Simulation summary

Crystal, Symmetry, System, observed, Method, Result
hexagonal AgPd, "P-6m2, #187", -, -, LDA, ρ_calc 11.85 g cm⁻³; ⟨dNN⟩ 2.753 Å; lattice parameter a 2.753 Å; lattice parameter c 4.577 Å; average of the 12 shortest interatomic distances from the Pd site 2.769 Å
rhombohedral BaPbSeTe, "R3m, #160", -, -, PBE, cell volume per atom 36.6 A^3/atom
WTeO6, Pmma, -, -, rev-vdW-DF2, cell volume per atom 12.3 A^3/atom
orthorhombic As6B5Sc, "Amm2, #38", -, -, rev-vdW-DF2, cell volume per atom 16.1 A^3/atom
orthorhombic Cu2O3Sr, "Cmmm, #65", -2.4% biaxial strain in the (010) plane, -, r²SCAN, cell volume per atom 12.8 A^3/atom
trigonal GeMg2O4, "P-3m1, #164", -1.6% uniaxial strain along [11-20], unstrained GeMg2O4 (Fd-3m): volume 10.01 Å³/atom (diffraction), r²SCAN, cell volume per atom 10.8 A^3/atom
tetragonal CGe2Si2Sn, "I-4m2, #119", -0.8% biaxial strain in the (001) plane, -, PBEsol, cell volume per atom 18.8 A^3/atom
orthorhombic GePbS2, "Pmc21, #26", -1% uniaxial strain along [100], -, rev-vdW-DF2, electron effective mass m* 0.33 m0
SSeW, -, "2D form, -2% biaxial strain in its plane", -, PET-OMat-S (machine-learned potential), strain energy Es 12.24 meV/atom; avg. in-plane σ2D (tension > 0) -3.326 N/m
monoclinic Ge2HfSi2Ti3, "Pm, #6", -, -, PBEsol, shortest Si–neighbor distance in the first coordination shell 2.477 Å; longest Si–X distance (X = first-shell neighbor) 2.918 Å
tetragonal CuMnSb, "I-4m2, #119", -1% biaxial strain in the (001) plane, -, PBE, out-of-plane strain normal to (001) 1.269 %
orthorhombic Ag3Au, "Pmmn, #59", "+2.4% uniaxial strain along [010], other dimensions held", -, PBE, density of states N(E) averaged over approximately EF ± 0.2 eV 0.240 states/eV per atom
AsIn3O6, R3, -, -, SevenNet-0 (machine-learned potential), lowest zone-center optical phonon frequency (negative if imaginary) 76.28 cm^-1
trigonal GaInSe2, "P-3m1, #164", -, -, PBE+D3(BJ), lattice parameter a 3.894 Å; lattice parameter c 16.41 Å; ρ_calc 5.279 g cm⁻³; ⟨dNN⟩ 2.572 Å
rhombohedral Al4Ni3Pt, "R3, #146", +0.5% uniaxial strain along [0001], -, AM05, density of states N(E) averaged over approximately EF ± 0.2 eV 0.256 states/eV per atom
tetragonal Co5Fe2, "I4/mmm, #139", "-1.5% biaxial strain in the (001) plane, other dimensions held", -, r²SCAN, density of states N(E) averaged over approximately EF ± 0.2 eV 0.746 states/eV per atom; spin polarisation near the Fermi level -64.61 %; maximum site-projected spin moment 2.816 μ_B